Calculated properties

Experiment gives KLiSe (P4/nmm) a volume of 24.62 Å³/atom (diffraction).
Task: estimate the PBE result for the potassium lithium selenide KLiSe (space group P4/nmm).
Answer: volume 25 Å³/atom